Calculations on sodium cadmium phosphide (Na4CdP2) [#166] with HSE06 yield a calculated band gap of 1.42 eV.
Calculations on cesium lanthanum zinc telluride (CsLaZnTe3) [#63] with r2SCAN+rVV10 yield a lattice thermal conductivity along a at 300 K by the Boltzmann equation in r2SCAN of 1.45 W/(m K), a lattice thermal conductivity along b at 300 K by the Boltzmann equation in r2SCAN of 0.39 W/(m K), a lattice thermal conductivity along c at 300 K by the Boltzmann equation in r2SCAN of 0.81 W/(m K), a free path beyond which half of the heat is carried at 300 K by the Boltzmann equation in r2SCAN of 12.2 nm, a mean lattice thermal conductivity with one isotope of each element at 300 K by the Boltzmann equation in r2SCAN of 0.89 W/(m K) and a share of the heat-carrying phonons' scattering that is by four-phonon collisions at 300 K by the Boltzmann equation in r2SCAN of 11.1 %.
With r2SCAN+rVV10, we obtain for zinc chromium telluride (ZnCr2Te4) [#227] a volume of 26.1 Å³ per atom.
Calculations on yttrium scandium nitride (Y2ScN3) [#164] with r2SCAN yield a volume of 13.6 Å³ per atom.
With AMSET without the carriers' screening of phonons (r2SCAN's bands fitted to HSE06's, with spin-orbit coupling), we obtain for B2CS [I-42d] a share of polar phonons in the pure crystal's scattering of electrons at 900 K of 62 %, a ratio of the best axis's peak power factor with electrons at 900 K by AMSET to the worst axis's at that doping of 6.1, a peak power factor with electrons at 900 K by AMSET along the best axis of 52.2 μW/(cm K²), a conductivity with 10¹⁹ electrons per cm³ at 900 K by AMSET of 82 S/cm and a mobility with 10¹⁹ electrons per cm³ at 900 K by AMSET of 51 cm²/(V s).
Experiment gives PdS2 (orthorhombic, Pbca) a density of 4.71 g/cm³. With optB86b-vdW, we obtain for 1T-palladium disulfide [#164] a density of 5.49 g/cm³, an energy above competing phases of 50 meV/atom and a states at Fermi level of 0.34 per eV per atom.
Calculations on Ho5NiPb3 [P63/mcm] with PBEsol yield a formation energy of -0.56 eV per atom.
Calculations on lithium zirconium antimonide (Li11ZrSb5) [#8] with r2SCAN yield a density of 3.60 g/cm³, an energy above competing phases of 31 meV/atom and a cohesive energy of 2.81 eV/atom.
In experiments on LiNbO3 (R3c), the smallest direct gap is 3.9 eV (single crystal, 298 K, direct transition), the optical gap is 3.81 eV (optical absorption) and the density is 4.64 g/cm³ (trigonal, X-ray density). Calculations on ferroelectric lithium niobate [#161] with HSE06 yield a calculated least direct gap of 5.18 eV, a calculated band gap with spin-orbit coupling of 5.09 eV, a density of 4.66 g/cm³ and an energy above competing phases of -27 meV/atom.
Calculations on GaSbSe3 [#62] with r2SCAN, without spin-orbit coupling, over all directions yield a mean electron effective mass of 0.60 electron masses.
With r2SCAN, we obtain for a (0001)-oriented surface of lithium terbium phosphide (Li3TbP2) [#164] (remark: may be polar) a surface energy of 0.94 J/m².
With phonons alone in PBEsol, at 300 K, we obtain for YZr4N4 [I4/m] a mean free path of electrons at 300 K of 6.6 nm.
Calculations on Ag2MgGeO4 [#82] with HSE06 yield a calculated least direct gap of 2.21 eV, a density of 5.63 g/cm³ and an energy above competing phases of 20 meV/atom.
With r2SCAN, we obtain for Ta5Mn3 intermetallic [#123] a formation energy of -0.09 eV per atom.
Calculations on a (230)-oriented surface of palladium indium arsenide (Pd2InAs) [#14] with r2SCAN yield a surface energy of 1.01 J/m².
With r2SCAN, we obtain for magnesium mercury zinc selenide (Mg2HgZnSe4) [#121] a net magnetic moment of 0.00 μB per atom.
Calculations on La2Ni2In [P4/mbm] with r2SCAN yield a volume of 22.6 Å³ per atom.
With r2SCAN with the gap of HSE06, with independent particles, we obtain for calcium zinc nitride (Ca2ZnN2) [#139] a highest principal refractive index at 1550 nm of 2.72.
Calculations on ZrTa2Al4 intermetallic [#139] with r2SCAN yield a volume of 17.4 Å³ per atom.
With r2SCAN, we obtain for Cu4Au3Al [Immm] a ratio of the second-greatest to the greatest of the three principal plasma energies of 0.93, a share of sunlight that a flat surface absorbs of 23 %, a transmittance of daylight through a film 10 nm thick of 44 %, a plasmonic quality −ε1/ε2 at 633 nm of 1.96, a reflectance at 633 nm of 79 % and a contrast of the reflectance between polarisations at 633 nm of 4 points.
Calculations on Ca4MgAl2Si3O14 [#1] with r2SCAN yield a bulk modulus of 100 GPa.
With r2SCAN, we obtain for niobium diarsenide(20-1) surface [#12] a work function of 4.99 eV.
Calculations on Pa3Ru9B2 [P-3m1] with r2SCAN yield a density of 12.89 g/cm³, an energy above competing phases of -10 meV/atom, a cohesive energy of 6.91 eV/atom and a states at Fermi level of 0.52 per eV per atom.
With r2SCAN, we obtain for Ac2BiTe [Pmmn] a net magnetic moment of 0.00 μB per atom.